DFT results

rhombohedral Sn4SSe3 (space group R-3m, #166) by PET-OMAD-S (machine-learned potential) -> lowest optical phonon at the zone centre (negative if imaginary) 26.63 cm⁻¹
Si5C (space group I-4m2), at 2.5 GPa by r²SCAN -> density of states within about 0.2 eV of the Fermi level 0.035 states/eV per atom
trigonal SrMg2N2 (space group P-3m1, #164) by HSE06 -> theoretical band gap 2.92 eV
tetragonal Ti5Rh3 (space group P4/mmm, #123) by PBEsol+SOC -> theoretical band gap 0.00 eV
Ti2N2O (space group Cmc21) by LDA -> theoretical smallest direct gap 2.128 eV
Lu2InBiO6 (space group R3) by MACE-MPA-0+D3(BJ) (machine-learned potential) -> bulk modulus 148 GPa
rhombohedral MgZn4SSe4 (space group R3m, #160) by PBEsol -> lowest optical phonon at the zone centre (negative if imaginary) 32.87 cm⁻¹, mean electronic relative permittivity 6.595, long-wavelength refractive index (mean over directions) 2.568, birefringence (extraordinary less ordinary index) -0.037
anosovite-type tantalum(V) nitride, (010) biaxial strain, ε = +1.5% by r²SCAN -> volume 13.0 Å³/atom; vs experimental value: unstrained Ta3N5 (Cmcm): volume 12.82 Å³/atom (diffraction)